First-principles data

triclinic In₂GaAl₃As₆ (P1, #1), Si replacing Ga (Si_{Ga}), site fraction 1/4 by r²SCAN (remark: doubtful) -> substitutional energy 1.69 eV
Si5C7 (Pmm2) by r2SCAN+D3(BJ) -> DOS near E_F (about ±0.4 eV) 0.107 states/eV per atom
rhombohedral Zn₇Se₅Te₂ (R3m, #160), neutral vacant Zn site (Va_{Zn}) (site 7 of 7), 42-atom host supercell by HSE06 (remark: doubtful) -> cell spin magnetic moment 0.000 μB
trigonal Hg₈N₄ICl₃ (P3̄m1, #164) by PET-OMat-S (machine-learned potential) (remark: doubtful: the cell and its end members may not have kept one structure) -> mixing enthalpy with respect to P63/mmc Hg₂NCl and P63/mmc Hg₂NI 4.566 meV atom⁻¹
orthorhombic K₂HfH₂F₄ (Amm2, #38) by rSCAN -> electron effective mass 0.95 m_0
tetragonal RuCu₄Al₁₀ (I4/mmm, #139), Cd replacing Al (Cd_{Al}) (site 1 of 3), site fraction 1/20 by r2SCAN+SOC -> DOS near E_F (about ±0.4 eV) 0.356 states/eV per atom
VNi2Ge, (010) film, about 8 Å thick (on the ordered crystal's own axes), with Co for the outermost Ni by HSE06 -> DOS near E_F (about ±0.2 eV) 0.532 states/eV per atom
rock-salt InN (Fm-3m) by SevenNet-0 (machine-learned potential) -> cell volume per atom 13.1 Å³/atom [measured: InN (P63mc): volume = 15.39 Å³/atom (diffraction)]
trigonal Mg₆Pd₂Zn (P3̄m1, #164) by PBEsol -> second-order elastic constant C33 125.9 GPa, second-order elastic constant C44 21.58 GPa, Poisson's ratio from the Hill-averaged bulk and shear moduli 0.312, longitudinal sound velocity v_l (polycrystalline) 4.785 km/s, transverse wave speed c_T in a polycrystalline solid 2.500 km/s, Debye temperature Θ_D from the average sound velocity 320.1 K
hexagonal NbNi₂(101̄0) slab (P6₃/mmc, #194), thickness t = 4.1 Å by HSE03 -> DOS near E_F (about ±0.2 eV) 0.942 states/eV per atom
tetragonal Hg₅Se₂Te₃(100) slab (I4̄m2, #119), thickness t = 6.8 Å by PBEsol -> ionization potential (IP) 4.94 eV
Ba3HfZrO7 (Cmcm) by PBEsol -> electron effective mass 0.51 m_0
tetragonal BaMg₂Si₂(100) slab (I4/mmm, #139), thickness t = 9.2 Å by PBEsol -> DOS near E_F (about ±0.2 eV) 0.319 states/eV per atom
tetragonal Co₃Si(100) slab (I4/mmm, #139), thickness t = 5.3 Å by r²SCAN -> calculated band gap 0.00 eV [measured: bulk Co3Si (phase not stated): band gap = 0 eV (metallic, no gap)]
NaSe (P63/mmc), (11-20) surface, 11.6 Å film by HISS -> CBM depth below vacuum 3.19 eV
hexagonal W₃MoC₄(112̄0) slab (P6̄m2, #187), thickness t = 4.3 Å by r²SCAN -> electron work function 4.49 eV
orthorhombic Ag₂AsSe₃(100) slab (Imm2, #44), thickness t = 9.1 Å by PET-OMAD-S (machine-learned potential) -> surface formation energy 0.22 J/m^2
orthorhombic Si₇C₅Ge₂ (Imm2, #44), Sn replacing Ge (Sn_{Ge}), site fraction 1/4 by HSE06 -> DOS near E_F (about ±0.4 eV) 0.100 states/eV per atom
monoclinic Ti₂Pt₃Zn(100) slab (C2/m, #12), thickness t = 4.1 Å by r2SCAN+rVV10 (remark: doubtful: it includes the strain energy of another functional's geometry) -> surface formation energy 2.17 J/m^2
Pb₂SnS₃, (100) film, ≈8-Å-thick layer, film plane {110} in the underlying cubic frame, outermost Pb exchanged for Zn by HISS+SOC -> calculated smallest valence-to-conduction band gap at the same k-point 1.452 eV
Th3P4-type Th₃Sb₄, neutral H at an interstitial site (Hᵢ), 28-atom host supercell by PBEsol -> calculated HOMO-LUMO energy gap ΔE_HL 0.000 eV
HfSeTe (P3m1), Br substituting for Se (site 1 of 4), 1 in 16 by LDA -> DOS near E_F (about ±0.4 eV) 0.295 states/eV per atom
orthorhombic K₂AuAgO₄(010) slab (Amm2, #38), thickness t = 8.6 Å by PBEsol -> calculated band gap 0.32 eV
monoclinic RbCo₃O₆ (C2/m, #12) by r²SCAN (remark: without LO-TO splitting) -> maximum zone-center phonon frequency (no LO-TO splitting) 598 cm^-1
Zr2Ti3NbN6 (Pm), neutral Zr-on-Ti antisite (site 3 of 3), 24-atom cell by r²SCAN -> DOS near E_F (about ±0.4 eV) 0.375 states/eV per atom
orthorhombic CsRbNiCl₅ (Imm2, #44) by WC (remark: doubtful: it includes the strain energy of another functional's geometry) -> formation energy from the elements -1.33 eV/atom
tetragonal Nb₃Si₂ (P4/mbm, #127) by optB88-vdW -> DOS near E_F (about ±0.2 eV) 0.656 states/eV per atom
hexagonal Ti₆VSb₂ (P6̄2m, #189), neutral vacant Ti site (Va_{Ti}) (13-fold site), 27 atoms per supercell, pure elements as reference by HSE06 (remark: doubtful: it includes the strain energy of another functional's geometry) -> defect formation energy 2.17 eV
trigonal Fe₃Co₂Ni₃ (P3m1, #156), Mn replacing Fe (Mn_{Fe}) (site 1 of 3), 8.33% Mn-doped by PBEsol (remark: doubtful) -> length of lattice vector a 2.461 angstrom, cell parameter along the c axis 16.10 angstrom, mean distance between the dopant and its 12 nearest neighbours 2.453 angstrom, ΔV_atom/V_atom -0.416 %
NbWSe3Te (P3m1), Sb substituting for Te (site 2 of 2), 1 in 6 by rVV10 -> substitutional energy 1.10 eV
CsCl-type ruthenium monosilicide (Pm3̄m, #221) by HSE03 -> DOS near E_F (about ±0.4 eV) 0.125 states/eV per atom
orthorhombic CuC₂N₃ (copper(I) dicyanamide) (Cmcm, #63), Se replacing N (Se_{N}) (next to 1 C), site fraction 1/24 by r2SCAN+D3(BJ) -> length of lattice vector a 3.460 angstrom, b 5.890 angstrom, cell parameter along the c axis 15.49 angstrom, ⟨d_NN⟩ at the dopant site 1.785 angstrom, ΔV_atom/V_atom 2.433 %